Crystal & Space group & Case & Method & Volume [Å³/atom] & expt. \\
\hline
alphaII-oxovanadium(V) phosphate & - & - & r2SCAN & 11 & VO(PO4) (Pnma): volume 11.87 Å³/atom (diffraction) \\
TlAlS$_2$ & C2/c, monoclinic & - & PBE & 29 & - \\
AgPaF$_6$ & P4$_2$/m, tetragonal & - & r2SCAN & 15 & - \\
ThHfN$_2$ & Pnma, orthorhombic & - & r2SCAN & 15 & - \\
Hf$_2$SeS$_3$ & P-3m1, trigonal & - & rev-vdW-DF2 & 23 & - \\
Tl$_2$Sb$_2$S & R-3m, rhombohedral & - & r²SCAN+rVV10 & 32 & - \\
Cs$_2$AgBiF$_6$ & Fm-3m, cubic & - & HSE06 & 21 & - \\
FeScO$_2$(OH)$_2$ & P2$_1$, monoclinic & - & r2SCAN & 9 & - \\
MoSi2-type OsAl$_2$ & - & spin-paired calculation & r2SCAN & 14 & - \\
Li2CrO4 & Fd-3m & - & r²SCAN+U & 10 & Li2CrO4 (R-3): volume 12.68 Å³/atom (diffraction) \\
Zn$_2$Mo$_3$O$_8$ & P3m1, trigonal & - & r²SCAN+U & 11 & Zn2Mo3O8 (P63mc): volume 11.03 Å³/atom (293 K, diffraction) \\
Cr3TiO4 & Cmmm & - & r²SCAN+U & 12 & - \\